{"compound": "LuMnCo4", "space_group": "F-43m, No. 216", "method": "DFT (r2SCAN)", "largest atom-resolved magnetic moment [μB]": 3.89, "saturation magnetization [T]": 1.45, "absolute spin polarisation at the Fermi level [%]": 77, "energy advantage of parallel spin alignment over the best alternative arrangement [meV per magnetic atom]": 107}
{"compound": "LiFe2F6", "space_group": "P2, No. 3", "method": "r²SCAN+U", "remark": "the magnetic order is undecided", "largest atom-resolved magnetic moment [μB]": 4.08, "saturation magnetization [T]": 0.46, "energy advantage of parallel spin alignment over the best alternative arrangement [meV per magnetic atom]": -20}
{"compound": "K4SeS2", "space_group": "R-3m, No. 166", "method": "r²SCAN+rVV10", "remark": "without LO-TO splitting", "highest-frequency Γ mode without LO–TO splitting [cm⁻¹]": 239}
{"compound": "Mn2O3", "space_group": "C2/c, No. 15", "method": "r²SCAN+U+rVV10", "V/N [Å^3/atom]": 10.3, "measured": "Mn2O3 (Ia-3): volume = 10.48 Å³/atom (diffraction)"}
{"compound": "LaSeS", "space_group": "C2/m, No. 12", "method": "DFT (r2SCAN)", "mass density [g/cc]": 4.93, "energy above the lowest-energy combination of other phases [meV/atom]": 19, "atomisation energy per atom [eV atom⁻¹]": 5.22}
{"compound": "NaMoF4", "space_group": "P2/c, No. 13", "method": "DFT-PBE", "largest atom-resolved magnetic moment [μB]": 0.75, "saturation magnetization [T]": 0.00, "energy advantage of parallel spin alignment over the best alternative arrangement [meV per magnetic atom]": -238}
{"compound": "NiVO4", "space_group": "C2/c, No. 15", "method": "DFT (r2SCAN)", "mass density [g/cc]": 4.35, "atomisation energy per atom [eV atom⁻¹]": 5.30}
{"compound": "FeB-type TiSi", "space_group": "Pnma, No. 62", "method": "DFT (r2SCAN)", "modulus of rigidity [GPa]": 106.2, "tensile modulus [GPa]": 259, "measured": "Young's modulus = 214.84 GPa"}